Within PET-MAD-S 1.6+D3(BJ) (machine-learned potential), orthorhombic AlB2N3 [Imm2] (biaxially strained by +2% in the (010) plane) is found to have a V/N of 7.4 Å^3/atom.

hexagonal Rb2CdZnP2 [P-6m2] was studied in PET-MAD-S 1.6+D3(BJ) (machine-learned potential), where its elastic stiffness constant C44 equals 17.93 GPa, its Poisson's ratio from the Hill-averaged bulk and shear moduli equals 0.223, its longitudinal wave speed c_L in a polycrystal equals 4.231 km s⁻¹, its speed of sound (shear waves, polycrystal) equals 2.526 km s⁻¹ and its θ_D^el equals 275.7 K.

Within DFT (PBEsol), Ba2MnTeO6 [Fm-3m] (+1.5% biaxial strain in the (001) plane, other dimensions held) (remark: not the ground state; without LO-TO splitting) is found to have a top zone-centre optical mode of 512 1/cm.

Within WC, TiSi3C4 [P-4m2] is found to have a m_e* of 0.37 m0.

Within PET-MAD-S 1.6 (machine-learned potential), orthorhombic TaNb2Al9 [Fmmm] is found to have a minimum optical phonon frequency ω_min at the Γ point (imaginary modes negative) of 95.33 1/cm.

Within DFT (r2SCAN), α-boron [R-3m] (uniaxial strain ε = +0.75% along [11-20]) is found to have a lattice parameter a of 4.901 Å, a c-axis lattice parameter of 12.51 Å, a D_calc of 2.472 g cm⁻³, an average nearest-neighbor distance of 1.721 Å, a shortest bond length from B to its first coordination sphere of 1.668 Å and a first-shell B bond distance (max.) of 2.044 Å. In experiments on unstrained B (phase not stated), the density is 2.34 g/cm³ (298 K). In experiments on unstrained B (α-rhombohedral, R-3m), a = 4.908, c = 12.567 Å.

Within HISS, trigonal CsPbTlCl6 [P312] (biaxially strained by +2% in the (11-20) plane) is found to have a computed direct band gap of 3.651 eV.

Hf2MnVPt4 [Cmmm] was studied in r2SCAN+rVV10, where its computed band gap equals 0.00 eV.

C15 GdNi2 was studied in DFT (r2SCAN), where its net spin moment equals 0.00 Bohr magnetons per atom. Experiment gives it a saturation moment per atom of 2.37 μB (C15 Laves (MgCu2 type)).

Within DFT (r2SCAN), tetragonal Ti2MoCu [P4/mmm] (fixed Ti2MoAl cell) is found to have an average nearest-neighbor distance of 2.739 Å and a mean bond length between the Cu site and its 14 nearest neighbours of 2.955 Å.

tetragonal BaSrO2 [P4/mmm] was studied in DFT (PBEsol), where its V/N equals 18.9 Å^3/atom.

Within hybrid DFT (HSE06), tetragonal Ca2InGaN2 [P4mm] (pressurized to 3 GPa) (remark: without LO-TO splitting) is found to have a top zone-centre optical mode of 736 1/cm.

titanium dioxide-II (biaxially strained by -1% in the (001) plane) was studied in DD-r2SCANH, where its computed band gap equals 4.33 eV. Experimentally, TiO2 (Pbcn) has a band gap of 3.18 eV (powder, nanostructure, valence-loss EELS and UV-VIS diffuse reflectance).

BaCu2As2 [P4/nmm] was studied in HISS, where its minimum optical phonon frequency ω_min at the Γ point (imaginary modes negative) equals 70.03 1/cm.

Within DFT (r2SCAN), CaAl2Sb2 [R-3m] is found to have a computed band gap of 0.16 eV.

Within r2SCAN+rVV10, ZrTeSe4 [C2/m] is found to have a computed band gap of 0.71 eV.